Sc₂CuGa₂ in Amm2, orthorhombic by MACE-MPA-0 (machine-learned potential) -> energy of formation -0.5 eV/atom
Mo₂Ir₃Ni₃ in P-6m2, hexagonal by PBEsol -> density of states within about 0.2 eV of the Fermi level 0.840 states/eV per atom
Na2AlGaSSe3 in P1 by TM -> mean electron mass 0.25 m_e
CS₁₄ in R-3m, rhombohedral by LDA+SOC -> mean electron mass 0.62 m_e
Mg2PN3 in Cmc21 by PBEsol -> median energy of the optical transitions 8.795 eV
GeCl₂Br₂ in C2/c, monoclinic, at 1.5 GPa by HSE06+D3 -> lattice constant a 11.59 Å, lattice constant b 5.362 Å, lattice constant c 10.58 Å, density 3.426 g/cm³, mean distance to the nearest neighbour 2.174 Å, shortest distance from Cl to its first shell of neighbours 2.117 Å
strontium oxide in P6₃/mmc, hexagonal by HSE06+BSE -> reflectance at 589 nm 12.55 %, refractive index at 589 nm 2.097; vs observed: SrO (rock-salt, Fm-3m): refractive index = 1.88 (at 535 nm)
Sn₇S₂SeTe₄ in R3m, rhombohedral by PBEsol -> volume 28 Å³/atom
TiMo4 in I4/m by HSE06 -> theoretical band gap 0.0 eV
V₅Se₂S₂ in C2/m, monoclinic, +1.2% biaxial strain in the (001) plane by HSE06 -> theoretical band gap 0.0 eV
SrCaS2O8 in R-3 by MVS -> hole mass (harmonic mean over directions) 2.881 m_e
Pt₇Pd₂ in P-31m, trigonal by PBEsol -> energy of formation 0.0 eV/atom
kotulskite (PdTe) in P63/mmc by optB88-vdW -> density of states within about 0.2 eV of the Fermi level 0.522 states/eV per atom, mean Fermi velocity 5.605 10⁵ m/s
La3SnN2 in I4/mmm, at 3 GPa by r2SCAN -> change in volume -3.341 %
FeTi₂Ge₂ in P4/mbm, tetragonal by SevenNet-0 (machine-learned potential) -> shear modulus (Hill average) 28.06 GPa, Young's modulus (Hill average) 77.63 GPa, elastic constant C11 121.1 GPa, elastic constant C12 115.6 GPa, elastic constant C13 91.41 GPa, elastic constant C33 161.0 GPa
Ir₅Sn₂ in P4/mmm, tetragonal by HSE06 -> energy of formation 0.1 eV/atom
WAs2 in Cmc21, -0.5% uniaxial strain along [001] by rSCAN -> density of states within about 0.2 eV of the Fermi level 0.181 states/eV per atom
HgZnSe2 in Cm, +1.5% uniaxial strain along [11-20], other dimensions held by HSE06 -> theoretical smallest direct gap 0.693 eV, energy relative to the unstrained cell 1.465 meV/atom, uniaxial stress, positive in tension 1.315 GPa
In₂Ge₂S₇ in C2/m, monoclinic by HSE06 -> theoretical band gap 0.8 eV
RbPbBi in P63mc by GLLB-SC -> theoretical band gap 0.5 eV
MnFe2PdNi2 in Pmmm, at 1.5 GPa by PBEsol -> longest distance from Pd to its first shell of neighbours 2.594 Å, change in volume -0.811 %
CN₆O in Pnma, orthorhombic, at 4 GPa by r2SCAN+D3(BJ) -> longest distance from O to its first shell of neighbours 1.216 Å, change in volume -15.38 %
CH₇N₇O₄ in Pc, monoclinic by r2SCAN+D3(BJ) -> volume 9 Å³/atom; vs observed: volume = 9.59 Å³/atom (293 K, diffraction)
Sr₂Al₂Te₅ in P-3m1, trigonal by r2SCAN+D3(BJ) -> hole mass (harmonic mean over directions) 0.535 m_e
CsScS2 in R-3m by PBEsol -> hole mass (harmonic mean over directions) 0.481 m_e
InGaAlSb₃ in Cm, monoclinic by TPSSh (remark: doubtful: the k-mesh, or the interpolation on it, may be too coarse) -> theoretical smallest direct gap 0.933 eV
PdNi₂ in P-3m1, trigonal by PBEsol -> lowest optical phonon at the zone centre (negative if imaginary) 99.51 cm⁻¹
SnCdGe₂As₄ in P1, triclinic by PET-OMat-S (machine-learned potential) -> volume 27 Å³/atom
Xe in Fm-3m by r2SCAN+D3(BJ) -> mean electron mass 0.40 m_e
ordered In₀.₃₇₅Ga₀.₅Al₀.₁₂₅P in Pm, monoclinic, +2.25% shear strain between [100] and [010] by PBEsol -> hole mass (harmonic mean over directions) 0.203 m_e, energy relative to the unstrained cell 1.006 meV/atom, shear stress 0.647 GPa
ordered CdSe₀.₈Te₀.₂ in R3m, rhombohedral, +0.5% biaxial strain in the (11-20) plane by PBEsol -> volume 30 Å³/atom
SnZnGe₂O₆ in R3, rhombohedral by r2SCAN+rVV10 -> median energy of the optical transitions 8.412 eV